YLu [P-6m2], 1 + 1 superlattice by PBEsol -> near-Fermi-level density of states (DOS, window half-width ≈ 0.4 eV) 1.568 states/eV per atom
YSeS [Pmmm, orthorhombic], periodic 1/1 multilayer by r2SCAN -> average volume per atom 24.2 Å³/atom
Y2InGaC2O2 [P3m1, trigonal], periodic 1/1 multilayer by r2SCAN -> theoretical band gap E_g 1.69 eV
SrO [P63/mmc, hexagonal] by rigid-ion Morse (force field) -> isotropic shear modulus μ (Hill approximation) 38.08 GPa, E_VRH 97.39 GPa, c11 112.5 GPa, c12 53.84 GPa, c13 38.26 GPa, c33 182.0 GPa; vs measured: SrO (Fm-3m): shear modulus 58.7 GPa, Young's modulus 142.3 GPa (300 K, Hill average of single-crystal elastic constants)
Si4N4SO [Cm, monoclinic] by SevenNet-l3i5 (machine-learned potential) -> compression modulus 135 GPa
YLuCr2O8 [Pmma, orthorhombic], periodic 2/2 multilayer by r2SCAN -> theoretical band gap E_g 0.00 eV
ZrSeHBr [R3m, rhombohedral] by r2SCAN+D3(BJ) -> average volume per atom 19.0 Å³/atom
NaLiTa2O6 [R3, rhombohedral], periodic 2/2 multilayer by PBEsol -> average volume per atom 11.3 Å³/atom
CdSiO3 [Pm-3m, cubic] by MACE-MPA-0 (machine-learned potential) -> formation energy per atom -1.94 eV/atom; vs measured: CdSiO3 (phase not stated): formation enthalpy -2.3509 eV/atom (298 K)
ZrRu2SiGe [P4/mmm, tetragonal], periodic 1/1 multilayer by PBEsol -> average volume per atom 15.8 Å³/atom
CoCuF4 [Cmmm, orthorhombic], periodic 1/1 multilayer by HSE06 -> net magnetic moment μ 0.67 Bohr magnetons per atom
TiPtSi2 [Cmcm, orthorhombic] by LDA (remark: doubtful: it includes the strain energy of another functional's geometry) -> formation energy per atom -0.69 eV/atom
TaMnNi2 [I4/mmm] by PBEsol+DMFT -> theoretical band gap E_g 0.00 eV
InSnCu2 [P-6m2, hexagonal], periodic 1/1 multilayer by PET-OMAD-S (machine-learned potential) -> formation energy per atom -0.02 eV/atom
NiHgGa [P42/mmc, tetragonal] by SCAN+rVV10 -> average volume per atom 16.9 Å³/atom
MnIrPt2 [P4/mmm] by r2SCAN (remark: not the ground state) -> compression modulus 249 GPa
Hf3Zr3Ge2N [P31m], 1 + 1 superlattice by r2SCAN -> formation energy per atom -0.55 eV/atom
SrIrRhB2 [F222, orthorhombic], periodic 1/1 multilayer by BLYP -> near-Fermi-level density of states (DOS, window half-width ≈ 0.4 eV) 0.222 states/eV per atom
Ga4P2SbAs [Cm, monoclinic], periodic 1/1 multilayer by PET-OMAD-S (machine-learned potential) -> v_t (polycrystal) 2.749 km/s, Debye temperature from elastic constants 321.6 K
VSnO4 [P-421m], 2 + 2 superlattice by r2SCAN -> largest atomic spin magnetic moment 0.889 μ_B
α-Ti [P63/mmc] by MS-B86bl -> theoretical band gap E_g 0.00 eV; vs measured: band gap 0 eV (a metal, no gap)
Nb2AlGa [I-4m2, tetragonal], periodic 1/1 multilayer by PET-OMat-S (machine-learned potential) -> formation energy per atom -0.28 eV/atom
Zr2WAu [P4/mmm, tetragonal] by HSE06 -> theoretical band gap E_g 0.00 eV
Sc4AuCuAgCd [R3m, rhombohedral], periodic 1/1 multilayer by r2SCAN -> theoretical band gap E_g 0.00 eV